{"formula": "Mn₄CP", "sg": "I422", "case": "on the lattice of Mn4BC", "xc": "DFT-r2SCAN", "lowest zone-center optical phonon frequency (negative if imaginary) [1/cm]": -52.94}
{"formula": "tin platinum sulfide SnPt₂S₆", "sg": "C2/m", "xc": "r²SCAN+D3(BJ)", "cell volume per atom [Å³ per atom]": 20.5}
{"formula": "BSiSbN₄", "sg": "R3", "xc": "MS0", "formation enthalpy [eV/atom]": -0.35}
{"formula": "MoRu3Cu2", "sg": "P4/mmm", "xc": "DFT-PBEsol", "DOS near E_F (about ±0.2 eV) [states/eV per atom]": 1.350, "Hill shear modulus [GPa]": 88.21, "Young's modulus E in the Hill approximation [GPa]": 236.9, "elastic tensor component C11 [GPa]": 367.2, "elastic tensor component C12 [GPa]": 190.5, "elastic tensor component C13 [GPa]": 227.5}
{"formula": "intermetallic PdCuSc₂", "sg": "Fm3̄m", "xc": "DFT-PBEsol", "formation enthalpy [eV/atom]": -0.57}
{"formula": "Li₄Ag₄SeS₃", "sg": "Cm", "xc": "vdW-DF-C09", "E_mix (ref. LiAgS and LiAgSe, both Pmn21) [meV atom⁻¹]": 1.472}
{"formula": "SrYAl4", "sg": "F-43m", "case": "-0.5% biaxial strain in the (110) plane", "xc": "DFT-r2SCAN", "DOS near E_F (about ±0.2 eV) [states/eV per atom]": 0.540, "strain energy [meV atom⁻¹]": 0.474, "mean in-plane stress (negative in compression) [GPa]": -0.749}
{"formula": "intermetallic CaNiZnAl₂", "sg": "I4mm", "xc": "DFT-HSE06", "lowest zone-center optical phonon frequency (negative if imaginary) [1/cm]": 119.8}
{"formula": "Au", "case": "+3% uniaxial strain along [001], other dimensions held", "xc": "DFT-r2SCAN", "phonon-limited basal-plane resistivity at 300 K [μΩ cm]": 3.644, "ρ_ph(300 K) along c [μΩ cm]": 3.733, "λ_e-ph": 0.260, "mean free path of electrons at 300 K [nm]": 24.46, "experiment": "unstrained Au (Fm-3m): resistivity = 2.35 μΩ cm (DC), resistivity = 2.214 μΩ cm (polycrystal, 293 K, handbook value), electron–phonon coupling constant = 0.13 (femtosecond pump-probe reflectivity)"}
{"formula": "intermetallic Ta₂WCo", "sg": "Fm3̄m", "xc": "DFT-r2SCAN", "lowest zone-center optical phonon frequency (negative if imaginary) [1/cm]": 152.5}
{"formula": "TiMnRhSn", "sg": "F-43m", "xc": "DFT-r2SCAN", "cell length a [Å]": 6.173, "density ρ [g/cm3]": 9.160, "mean nearest-neighbour distance [Å]": 2.673}
{"formula": "tungsten nitride W₃N₂", "sg": "R3̄c", "xc": "DFT (LDA)", "calculated E_g [eV]": 0.00}
{"formula": "ordered Mg₀.₅Zn₀.₅Se", "sg": "R3̄m", "xc": "DFT-r2SCAN", "average electron effective mass [mₑ]": 0.23}
{"formula": "Mg2Zn3S4Se", "sg": "I-4m2", "xc": "r²SCAN+D4", "average electron effective mass [mₑ]": 0.22}
{"formula": "LiClF", "sg": "I4/mmm", "xc": "DFT-r2SCAN", "cell volume per atom [Å³ per atom]": 14.7}
{"formula": "Mg₃ZnSi₂O₈", "sg": "Cm", "case": "+1% uniaxial strain along [001]", "xc": "DFT-PBEsol", "remark": "without LO-TO splitting", "highest Γ-point phonon frequency [1/cm]": 843}
{"formula": "TiPt₂Se₄Te₂", "sg": "P3̄m1", "xc": "optB88-vdW", "net magnetic moment μ [Bohr magnetons per atom]": 0.02}
{"formula": "intermetallic HfTiPd₆Zn₄", "sg": "I4/mmm", "xc": "DFT-PBEsol", "isotropic aggregate V_S [km s⁻¹]": 2.182, "elastic-constant Debye temperature T_D [K]": 300.0}
{"formula": "intermetallic Hf₂Ga", "sg": "I4/mcm", "xc": "OFR2", "calculated E_g [eV]": 0.00, "experiment": "band gap = 0 eV (C16 (Al2Cu type), a metal, no gap)"}
{"formula": "tungsten vanadium carbide WV₂C₂", "sg": "R3̄m", "xc": "DFT-PBEsol", "incompressibility [GPa]": 268}
{"formula": "barium zinc silicide BaZnSi", "sg": "P6₃/mmc", "xc": "MACE-MPA-0 (machine-learned potential)", "remark": "without LO-TO splitting", "highest Γ-point phonon frequency [1/cm]": 214}
{"formula": "Na₂CuPS₄", "sg": "I4̄2m", "xc": "DFT-HSE06", "density ρ [g/cm3]": 2.523, "mean nearest-neighbour distance [Å]": 2.261, "cell length a [Å]": 5.310, "cell length c [Å]": 12.55, "P-site bond length averaged over the 4 nearest neighbours [Å]": 2.054}
{"formula": "ordered CoSi₁.₅Ge₀.₅", "sg": "Pn3̄m", "xc": "DFT (LDA)", "maximum phonon frequency at Γ (simulation cell) [1/cm]": 365.2, "E_mix (ref. CoSi₂ and CoGe₂, both Fm3̄m) [meV atom⁻¹]": 31.53}
{"formula": "Ga₄P₂AsSb", "sg": "P4̄m2", "case": "on the lattice of In4P2AsSb", "xc": "DFT (LDA)", "calculated E_g [eV]": 0.00}
{"formula": "Nb3Fe3Ni3InGa2", "sg": "Imm2", "xc": "MACE-MPA-0 (machine-learned potential)", "cell volume per atom [Å³ per atom]": 13.8}
{"formula": "In4GaAsSb4", "sg": "R3m", "case": "at 1.5 GPa", "xc": "DFT-PBEsol", "remark": "without LO-TO splitting", "highest Γ-point phonon frequency [1/cm]": 213}
{"formula": "intermetallic TaRu₅Al₄", "sg": "P4/mmm", "xc": "WC", "formation enthalpy [eV/atom]": -0.63}
{"formula": "strontium cadmium bismuth fluoride SrCdBiF", "sg": "P4/nmm", "case": "+2% uniaxial strain along [110]", "xc": "DFT-r2SCAN", "remark": "without LO-TO splitting", "highest Γ-point phonon frequency [1/cm]": 223}
{"formula": "HfHgTe2", "sg": "P3m1", "xc": "PET-OMat-S (machine-learned potential)", "remark": "without LO-TO splitting", "highest Γ-point phonon frequency [1/cm]": 172}
{"formula": "hafnium germanide Hf₂Ge", "sg": "I4/mcm", "case": "-1% biaxial strain in the (001) plane", "xc": "DFT-PBEsol", "DOS near E_F (about ±0.2 eV) [states/eV per atom]": 0.417, "strain energy [meV atom⁻¹]": 3.670, "mean in-plane stress (negative in compression) [GPa]": -3.154}
{"formula": "ordered Zr₂Si₀.₂₅Ge₀.₇₅", "sg": "P422", "xc": "TM", "formation enthalpy [eV/atom]": -0.88}
{"formula": "intermetallic Nb₃Fe", "sg": "Fm3̄m", "xc": "mBEEF", "remark": "doubtful: a missing or small moment may come from starting with too little spin, or none", "cell volume per atom [Å³ per atom]": 15.5}